DFT results

Crystal & Space group & Case & Functional & Remark & Result & measured \\
\hline
BaAs & P-6m2 & - & r2SCAN & - & average electron effective mass 0.20 mₑ & - \\
CaGeF6 & Fm-3m & - & LDA & doubtful & direction-averaged hole mass m$_h$ (harmonic mean) 4.482 mₑ & - \\
rhombohedral PrAlO$_3$ & - & - & PET-OMat-S (machine-learned potential) & - & average volume per atom 11.0 Å^3/atom & volume 10.78 Å³/atom (diffraction) \\
ScTiB$_4$ & P6/mmm, no. 191 & - & PBEsol & - & formation energy from the elements -1.01 eV atom⁻¹ & - \\
Sr$_2$YLuAg$_2$Se$_6$ & Cm, no. 8 & - & PBEsol & doubtful & average high-frequency dielectric constant 8.266; directionally averaged long-wavelength refractive index 2.875 & - \\
MgPd$_5$ & Cmmm, no. 65 & +2.4% equibiaxial strain in (001) & r2SCAN & - & average volume per atom 15.2 Å^3/atom & - \\
CrAg$_3$Se$_4$ & P$\bar{4}$3m, no. 215 & - & PET-OMat-S (machine-learned potential) & - & G$_{VRH}$ 6.22 GPa; Hill Young's modulus E$_H$ 16.85 GPa; second-order elastic constant C$_{11}$ 31.73 GPa; second-order elastic constant C$_{12}$ 13.01 GPa; second-order elastic constant C$_{44}$ 4.71 GPa; Hill-averaged Poisson ratio 0.354 & - \\
AlB$_7$N$_8$ & P3m1, no. 156 & +0.5% equibiaxial strain in (0001) & GFN1-xTB (tight binding) & - & calculated band gap 0.77 eV & - \\
InTlBi$_2$ & I$\bar{4}$2d, no. 122 & - & PET-MAD-S 1.6 (machine-learned potential) & - & bulk modulus 35 GPa & - \\
MgAg2SnSe4 & P-42m & - & r2SCAN & - & formation energy from the elements -0.57 eV atom⁻¹ & - \\
KY$_2$F$_7$ & Cmmm, no. 65 & - & r2SCAN & doubtful & direction-averaged hole mass m$_h$ (harmonic mean) 1.962 mₑ & - \\
RhPt5 & Cmmm & -1.5% biaxial strain in the (010) plane & rMGGAC & - & calculated band gap 0.00 eV & - \\
TaNb3Pt4 & Fmm2 & - & PET-OMAD-S (machine-learned potential) & - & average volume per atom 15.9 Å^3/atom & - \\
RhNiSb & P4/nmm, no. 129 & - & PET-OMat-S (machine-learned potential) & - & lowest zone-centre optic mode frequency (negative when imaginary) 72.95 cm-1 & - \\
PdNiAuIn & P-1 & - & HSE06 & - & average volume per atom 15.6 Å^3/atom & - \\
MgZnHg4Se4Te2 & Cm & at 4 GPa & r2SCAN & without LO-TO splitting & highest Γ-point phonon frequency 305 cm-1 & - \\
ZnIrF$_6$ & R$\bar{3}$, no. 148 & - & PBEsol & - & net spin moment 0.12 Bohr magnetons per atom & - \\
MgCdTe$_2$ & R3m, no. 160 & under uniaxial strain of -2% in the [0001] direction & HSE06 & - & calculated band gap 2.14 eV & - \\
Pb$_3$CdS$_2$Se$_2$ & R3m, no. 160 & - & SG4 & - & calculated band gap 0.36 eV & - \\
MoNb$_2$AlC$_2$ & P3m1, no. 156 & - & HSE06 & - & calculated band gap 0.00 eV & - \\
AgAlS$_2$ & R$\bar{3}$m, no. 166 & +2% equibiaxial strain in (0001) & rev-vdW-DF2 & - & average volume per atom 20.3 Å^3/atom & unstrained AgAlS2 (P3m1): volume 18.14 Å³/atom (diffraction) \\
Li4RaSb2 & R-3m & -1% biaxial strain in the (0001) plane & PET-MAD-S 1.6 (machine-learned potential) & - & total energy per atom referenced to zero strain 1.154 meV per atom; average in-plane stress (tensile positive) -0.723 GPa & - \\
SiGeCl4 & Pmn21 & +3% biaxial strain in the (100) plane, other dimensions held & rVV10 & without LO-TO splitting & highest Γ-point phonon frequency 569 cm-1 & - \\
Zn$_3$IrSn$_8$ & Pm$\bar{3}$m, no. 221 & - & HSE06 & - & lowest zone-centre optic mode frequency (negative when imaginary) 48.77 cm-1 & - \\